DFT results

When monoclinic In₃GaN₂Sb₂ (space group C2/m) is calculated with r2SCAN (remark: without LO-TO splitting), the highest Γ-point phonon frequency is 428 cm^-1.

We ran r2SCAN+rVV10 on trigonal Ti₃S₂Se₄ (space group P3̄m1) (remark: without LO-TO splitting) and found that its highest Γ-point phonon frequency is 372 cm^-1.

We ran LDA on CuAu-type copper indium sulfide (+0.5% equibiaxial strain in (001)) (remark: without LO-TO splitting) and found that its highest Γ-point phonon frequency is 316 cm^-1. Experiment gives unstrained CuInS2 (I-42d) a highest zone-centre phonon of 328 cm⁻¹ (infrared spectroscopy).

When orthorhombic K₂MgTe₂ (space group Ibam) (lattice fixed to that of K₂CdTe₂) is calculated with PBEsol (remark: without LO-TO splitting), the highest Γ-point phonon frequency is 283 cm^-1.

We ran PET-MAD-S 1.6 (machine-learned potential) on SrCd2Bi2 (space group P-3m1) (remark: without LO-TO splitting) and found that its highest Γ-point phonon frequency is 118 cm^-1.

We ran HSE06 on tetragonal Lu₂PdAg (space group P4/mmm) (lattice fixed to that of Y₂PdAg) (remark: without LO-TO splitting) and found that its highest Γ-point phonon frequency is 111 cm^-1.

We ran PBEsol on Zr2N2O (space group I4/mmm) (remark: without LO-TO splitting) and found that its highest Γ-point phonon frequency is 757 cm^-1.

When orthorhombic NbTaMo₄ (space group Cmm2) is calculated with r2SCAN (remark: without LO-TO splitting), the highest Γ-point phonon frequency is 255 cm^-1.

We ran GAM on In3Al2P2Sb3 (space group R3m) (+1.5% biaxial strain in the (0001) plane) (remark: without LO-TO splitting) and found that its highest Γ-point phonon frequency is 404 cm^-1.

We ran PBEsol on orthorhombic TaNbV₂N₄ (space group Pmm2) (remark: without LO-TO splitting) and found that its highest Γ-point phonon frequency is 718 cm^-1.

We ran PBEsol on 4H-zinc sulfide (remark: without LO-TO splitting) and found that its highest Γ-point phonon frequency is 338 cm^-1. Experimentally, ZnS (F-43m) has a highest zone-centre phonon of 277 cm⁻¹ (Raman scattering at room temperature).

We ran PBEsol on tetragonal AgHgAsO₄ (space group I4̄) (remark: without LO-TO splitting) and found that its highest Γ-point phonon frequency is 755 cm^-1.

We ran PBEsol on tetragonal ZnGa₂GeN₄ (space group I4̄2m) (+4.5% equibiaxial strain in (001)) (remark: without LO-TO splitting) and found that its highest Γ-point phonon frequency is 674 cm^-1.

When orthorhombic KTiF₅ (space group Immm) is calculated with BLYP+U (remark: without LO-TO splitting), the highest Γ-point phonon frequency is 610 cm^-1.

We ran HSEsol on tetragonal CdPt₅P (space group P4/mmm) (lattice fixed to that of MgPt₅P) (remark: without LO-TO splitting) and found that its highest Γ-point phonon frequency is 366 cm^-1.

When tetragonal Cd₄SnS₅ (space group I4/mmm) (under an applied pressure of 1 GPa) is calculated with PBEsol (remark: without LO-TO splitting), the highest Γ-point phonon frequency is 268 cm^-1.

When Zn2Y2Cu2As3P (space group Cm) is calculated with PET-OMAD-S (machine-learned potential) (remark: without LO-TO splitting), the highest Γ-point phonon frequency is 292 cm^-1.

We ran PBEsol on tetragonal Hf₂WSb (space group P4/mmm) (remark: without LO-TO splitting) and found that its highest Γ-point phonon frequency is 176 cm^-1.

When TaMo6 (space group R-3m) (+2% biaxial strain in the (0001) plane) is calculated with MACE-MPA-0 (machine-learned potential) (remark: without LO-TO splitting), the highest Γ-point phonon frequency is 225 cm^-1.

When hexagonal ZrNi₆Si₄ (space group P6̄m2) is calculated with r2SCAN (remark: without LO-TO splitting), the highest Γ-point phonon frequency is 428 cm^-1.

We ran PET-OMAD-S (machine-learned potential) on LaZnSi (space group P4/nmm) (remark: without LO-TO splitting) and found that its highest Γ-point phonon frequency is 265 cm^-1.

When CdGdPtGe2 (space group I-4m2) is calculated with r2SCAN (remark: without LO-TO splitting), the highest Γ-point phonon frequency is 274 cm^-1.

We ran r2SCAN on rhombohedral InGa₂B₂As₅ (space group R3m) (remark: without LO-TO splitting) and found that its highest Γ-point phonon frequency is 623 cm^-1.

We ran PET-MAD-S 1.6 (machine-learned potential) on orthorhombic Hf₂N₂Te (space group Immm) (remark: without LO-TO splitting) and found that its highest Γ-point phonon frequency is 644 cm^-1.